Computed values

compound, symmetry, case, functional, cell volume per atom [Å³/atom], experiment
ScHfPd4Si2, Amm2, -, PBEsol, 16, -
CsCrTe₂, R3m, at 0.5 GPa, SCAN, 32, -
Ag, Im-3m, at 5 GPa, rSCAN, 17, Ag (Fm-3m) at ambient pressure: volume = 17.06 Å³/atom (diffraction)
LiSc₂OsO₆, P2₁/c, +0.5% biaxial strain in the (001) plane, MACE-MPA-0 (machine-learned potential), 11, -